First-principles data

DFT (r2SCAN) predicts that monoclinic Ba2Y2O5 in C2/m (remark: without LO-TO splitting) has a top zone-centre optical mode of 511 cm^-1.

DFT (r2SCAN) gives triclinic Y4Se7S in P1 (remark: without LO-TO splitting) a top zone-centre optical mode of 242 cm^-1.

r²SCAN+rVV10 predicts that tsumoite (BiTe) (remark: without LO-TO splitting) has a top zone-centre optical mode of 142 cm^-1. As measured, BiTe (P-3m1) has a highest zone-centre phonon of 128 cm⁻¹ (film, Raman at room temperature).

r²SCAN+rVV10 gives KCaBr3 in Pnma (remark: without LO-TO splitting) a top zone-centre optical mode of 223 cm^-1.

DFT (r2SCAN) gives Cs3VO(CO3)(O2)2 in Cm (remark: without LO-TO splitting) a top zone-centre optical mode of 1567 cm^-1.

DFT (r2SCAN) gives orthorhombic CaYCuTeS2 in Cmcm (remark: without LO-TO splitting) a top zone-centre optical mode of 293 cm^-1.

r²SCAN+rVV10 gives wurtzite InSb in P63mc (remark: without LO-TO splitting) a top zone-centre optical mode of 179 cm^-1. In experiments on InSb (zincblende, F-43m), the highest zone-centre phonon is 179.6 cm⁻¹ (300 K, polarized micro-Raman).

DFT (r2SCAN) gives Tl2Zr3OF12 in R-3m (remark: without LO-TO splitting) a top zone-centre optical mode of 658 cm^-1.

DFT (r2SCAN) predicts that orthorhombic Rb2CdO2 in Pbcn (remark: without LO-TO splitting) has a top zone-centre optical mode of 436 cm^-1.

DFT (r2SCAN) predicts that rhombohedral Mg4GeSi in R-3m (remark: without LO-TO splitting) has a top zone-centre optical mode of 291 cm^-1.

DFT (r2SCAN) predicts that ErMoO4Br in P-1 (remark: without LO-TO splitting) has a top zone-centre optical mode of 967 cm^-1.

r²SCAN+U predicts that trigonal Sr3Nb2MoO9 in P-3m1 (remark: has imaginary modes; without LO-TO splitting) has a top zone-centre optical mode of 796 cm^-1.

r²SCAN+rVV10 gives monoclinic Ta2MoSeS5 in Cm (remark: has imaginary modes; without LO-TO splitting) a top zone-centre optical mode of 394 cm^-1.

r²SCAN+rVV10 gives monoclinic Yb(OH)2Cl in P21/m (remark: without LO-TO splitting) a top zone-centre optical mode of 3684 cm^-1.

r²SCAN+rVV10 gives BaSi2S5 in Fd-3m (remark: has imaginary modes; without LO-TO splitting) a top zone-centre optical mode of 617 cm^-1.

DFT (r2SCAN) predicts that hexagonal ZnO in P63mc (remark: without LO-TO splitting) has a top zone-centre optical mode of 563 cm^-1.